Al2BC (R-3m) by PBEsol, at 300 K with vibrations => finite-temperature volume V at 300 K (DFT-PBEsol, vibrations included) 11.17 Å³ per atom
cubic terbium arsenide (TbAs) (Fm-3m) by PBEsol, at 300 K with vibrations => finite-temperature volume V at 300 K (DFT-PBEsol, vibrations included) 24.14 Å³ per atom [expt.: volume 24.69 Å³/atom (diffraction)]
orthorhombic Lu₅Re₂C₇ (Cmmm) by PBEsol, at 300 K with vibrations => finite-temperature volume V at 300 K (DFT-PBEsol, vibrations included) 13.09 Å³ per atom
tetragonal LaRuSi₃ (I4mm) by PBEsol, at 300 K with vibrations => finite-temperature volume V at 300 K (DFT-PBEsol, vibrations included) 17.87 Å³ per atom
Tm2Cd6Zn (C2/m) by PBEsol, at 300 K with vibrations => finite-temperature volume V at 300 K (DFT-PBEsol, vibrations included) 21.18 Å³ per atom
NiH (Fm-3m) by PBEsol, at 300 K with vibrations => finite-temperature volume V at 300 K (DFT-PBEsol, vibrations included) 6.39 Å³ per atom
orthorhombic MoAsP (Cmc2₁) by PBEsol, at 300 K with vibrations => finite-temperature volume V at 300 K (DFT-PBEsol, vibrations included) 15.55 Å³ per atom
Mg5Ni2Ge (I4/mcm) by PBEsol, at 300 K with vibrations => finite-temperature volume V at 300 K (DFT-PBEsol, vibrations included) 17.85 Å³ per atom
hexagonal Ti₅ZnBi₃ (P6₃/mcm) by PBEsol, at 300 K with vibrations => finite-temperature volume V at 300 K (DFT-PBEsol, vibrations included) 18.65 Å³ per atom
trigonal ScAl₂C₂ (P-3m1) by PBEsol, at 300 K with vibrations => finite-temperature volume V at 300 K (DFT-PBEsol, vibrations included) 11.63 Å³ per atom
trigonal MoAl₁₁ (P-31m) by PBEsol, at 300 K with vibrations => finite-temperature volume V at 300 K (DFT-PBEsol, vibrations included) 16.04 Å³ per atom
trigonal Li₂PdZnGa₂ (P-3m1) by PBEsol, at 300 K with vibrations => finite-temperature volume V at 300 K (DFT-PBEsol, vibrations included) 14.11 Å³ per atom